crystal & symmetry & system & functional & remark & top optical phonon [cm⁻¹] & lab value \\
\hline
ScGaAlN3 & P3m1 & - & PET-OMAD-S (machine-learned potential) & without LO-TO splitting & 703 & - \\
AuAg2Sn & P-6m2 & - & MACE-MPA-0 (machine-learned potential) & without LO-TO splitting & 137 & - \\
cubic CsK2Sb & - & under 6 GPa & GGA-PBEsol & without LO-TO splitting & 149 & - \\
rock salt HfC & - & +4.5% shear deformation between [001] and [110] & GGA-PBE & without LO-TO splitting & 440 & - \\
NaCl-type SnAs & - & under 1.5 GPa & r²SCAN & without LO-TO splitting & 91 & - \\
ZrNb3C4 & Pmmm & - & PET-MAD-S 1.6 (machine-learned potential) & without LO-TO splitting & 658 & - \\
YAlN2 & P3m1 & - & DFT-LDA & without LO-TO splitting & 721 & - \\
CdHgS2 & R3m & - & GGA-PBEsol & without LO-TO splitting & 291 & - \\
antifluorite Rb2Se & Fm-3m & under biaxial strain of -2.25% in the (001) plane & GGA-PBEsol & without LO-TO splitting & 109 & - \\
TaWNb2 & F-43m & - & GGA-PBE & without LO-TO splitting & 227 & - \\
Y2C & R-3m & +1.5% axial strain in the [0001] direction & PET-OMat-S (machine-learned potential) & without LO-TO splitting & 375 & - \\
TiTaAg2 & P-6m2 & - & GGA-PBEsol & without LO-TO splitting & 220 & - \\
MgC2 & I4/mmm & - & GGA-PBEsol & without LO-TO splitting & 1899 & - \\
GaSbBP3 & P3m1 & - & GGA-PBEsol & without LO-TO splitting & 654 & - \\
AlB2-type ScB2 & - & - & PET-MAD-S 1.6 (machine-learned potential) & without LO-TO splitting & 705 & - \\
rutile SnO2 & P42/mnm & - & GGA-PBEsol & without LO-TO splitting & 733 & highest zone-centre phonon 776 cm⁻¹ (rutile, single crystal, B2g, Raman) \\
Ti2PtAl & I4/mmm & - & EAM (force field) & doubtful: it relaxed to a cell whose proportions differ from the given one's by over 8%; without LO-TO splitting & 305 & - \\
wurtzite ZnO & P63mc & +0.8% biaxial strain in the (0001) plane & GGA-PBEsol & without LO-TO splitting & 525 & ZnO (P63mc): highest zone-centre phonon 552 cm⁻¹ (the silent B1 mode, at 10 K, by inelastic neutron scattering, on a single crystal) \\
TaVC2 & P-6m2 & - & GGA-PBEsol & without LO-TO splitting & 798 & - \\
TaNbMoC2 & R3m & - & PET-OMat-S (machine-learned potential) & without LO-TO splitting & 628 & - \\
6H-SiC & P63mc & +2.4% biaxial strain in the (11-20) plane & GGA-PBEsol & without LO-TO splitting & 881 & unstrained SiC (3C (zinc blende), F-43m): highest zone-centre phonon 797.5 cm⁻¹ (292 K, FTIR reflectance) \\
ε-TiH2 & I4/mmm & at 9 GPa & PET-OMAD-S (machine-learned potential) & without LO-TO splitting & 1412 & - \\
BaGaSnH & P3m1 & - & GGA-PBEsol & without LO-TO splitting & 1173 & - \\
LiPtGa2 & Fm-3m & - & DFT-LDA & without LO-TO splitting & 350 & - \\